Within DFT (r2SCAN), Sr₅Co₁₆Si₈ (Cmmm) is found to have a mass density of 4.86 g/cm^3, a formation energy with respect to competing phases of 46 meV per atom, a cohesive energy of the solid of 4.48 eV atom⁻¹ and a DOS at EF of 0.37 per eV per atom.
Within DFT (r2SCAN), the (221) surface plane of Zr₃Sn (Pm3̄m) is found to have an electron work function of 3.72 eV.
Interstitial Na in BiScO3 (C2/c) was studied in r2SCAN, against HSE06's band edges, where its donor ionization energy ΔED from the conduction band edge equals 0.53 eV, its acceptor ionization energy ΔEA from the valence band edge equals 3.36 eV and its distance of the deepest charge transition level from the closer band edge equals 0.53 eV.
Within r2SCAN+U+rVV10, Cu₃VO₄ (copper(I) vanadate) (I4̄2m) is found to have a computed Eg^dir of 0.50 eV. Experiment gives it an optical gap of 1.17 eV (roughly, at an unstated temperature, by diffuse reflectance, on a powder).
Within DFT (r2SCAN), KPt4Si4 (I422) is found to have a mass density of 9.36 g/cm^3, a cohesive energy of the solid of 5.25 eV atom⁻¹ and a DOS at EF of 0.319 per eV per atom. Measurements on KPt4Si4 (tetragonal, I4/mcm) find a density of 9.34 g/cm³ (directly measured, not X-ray density).
Within DFT (r2SCAN), the (01-12) surface of HfCu2As2 (P-3m1) is found to have an electron work function of 4.41 eV.
Within DFT (r2SCAN), yttrium gallium garnet (Y₃Ga₅O₁₂) is found to have a bulk modulus B of 176 GPa. In the lab, it shows a bulk modulus of 175 GPa (garnet, single crystal, from measured elastic constants, Brillouin scattering).
The (100) surface plane of Zr₄W₃Mo₃Re₂ (C2/m) was studied in DFT (r2SCAN), where its surface energy σ equals 3.10 J m-2.
CoNi2Bi2S2 (C2/m) was studied in r2SCAN+rVV10, where its shear modulus μ equals 27 GPa and its E equals 72 GPa.
The (010) surface of MgSiAs2 (Pna21) (slab: large) was studied in the study of adsorption in HSE06+D4 (starting from r2SCAN's structures), where its H adsorption energy (HSE06+D4) equals 0.34 eV.
Within vdW-DF3-opt2, AlGeTe (R3̄m) is found to have an average volume per atom of 28.4 A^3/atom.
Sr2LuNbO6 (P21/c) was studied in DFT (r2SCAN), where its magnetization M equals 0.00 μB/atom.
The (010) surface plane of Mg₃Ni₂ (Cmmm) was studied in RPBE, where its RPBE-calculated hydrogen adsorption energy ΔE_H* equals -0.34 eV.
Ca₅LaCu₁₆Al₇ (I4mm) was studied in DFT (r2SCAN), where its enthalpy of formation equals -0.25 eV atom⁻¹.
Zn2Be8PoTe9 (Pm) was studied in r2SCAN+rVV10, where its enthalpy of formation equals -0.42 eV atom⁻¹.
LiBeSb (P4/nmm) was studied in DFT (r2SCAN), where its enthalpy of formation equals -0.29 eV atom⁻¹.
PbZnTeO₆ (P321) was studied in DFT (r2SCAN), where its magnetization M equals 0.00 μB/atom.
PdAl₂F₈ (C2/m) was studied in DFT (r2SCAN), where its magnetization M equals 0.00 μB/atom.
Within r2SCAN+rVV10, Na₄Hf₃Be₈ (R3̄m) is found to have a magnetization M of 0.00 μB/atom.
Within DFT (LDA), Heusler ScAu₂Al is found to have a mass density of 11.54 g/cm^3, a formation energy with respect to competing phases of 8 meV per atom and a DOS at EF of 0.46 per eV per atom.
MgAl₂Se₄ (R3̄m) was studied in rev-vdW-DF2, where its magnetization M equals 0.00 μB/atom.
Within DFT (r2SCAN), α-europium(II) metaborate is found to have a bulk modulus B of 77 GPa.
YNb₃O₆ (P6₃22) was studied in DFT (r2SCAN), where its bulk modulus B equals 169 GPa.
Within DFT (r2SCAN), BaTi₂O₅ (barium dititanate) (C2) is found to have an enthalpy of formation of -3.39 eV atom⁻¹.